Calculated properties

| Crystal | Symmetry | System | experiment | Theory | Result |
|---|---|---|---|---|---|
| Ru2Si | Pnma, #62 | on the lattice of Co2Si | - | DFT-PBEsol | nearest-neighbor distance averaged over all atoms 2.264 angstrom; mean bond length between the Ru site and its 13 nearest neighbours 2.490 angstrom |
| In2PN | R3m, #160 | at 1 GPa | - | PET-MAD-S 1.6 (machine-learned potential) | volume 20.1 Å³/atom |
| SnGe2SiO8 | Cmm2, #35 | +2% biaxial strain in the (001) plane, other dimensions held | - | HSE06@PBE | calculated E_g (direct) 2.821 eV |
| Pt2Ni3Ge2Si3 | P3m1 | at 3 GPa | - | DFT (r2SCAN) | lattice parameter a 3.651 angstrom; lattice constant c 12.86 angstrom; crystallographic density D_x 8.903 g/cm3; nearest-neighbor distance averaged over all atoms 2.379 angstrom; min. Si–1NN distance 2.320 angstrom; distance from silicon to the furthest atom in its first coordination sphere 2.601 angstrom |
| ordered W0.5Mo0.5Te2 | - | 2D slab | - | DFT (r2SCAN) | density of electronic states g(E) within roughly 0.2 eV on either side of the Fermi level 0.136 states/eV per atom |
| Al2GaN3 | Cm, #8 | - | Al2GaN3 (alloy, P63mc): band gap = 4.87 eV (film, optical transmittance and reflectance) | DFT (LDA) | calculated E_g (direct) 3.403 eV |
| VHfN2 | P-3m1, #164 | - | - | PW91 | magnetic moment 0.29 μB/atom |
| ordered LiCl0.8Br0.2 | I4/mmm, #139 | at 12 GPa | - | HSE03 | calculated VBM–CBM gap 7.27 eV |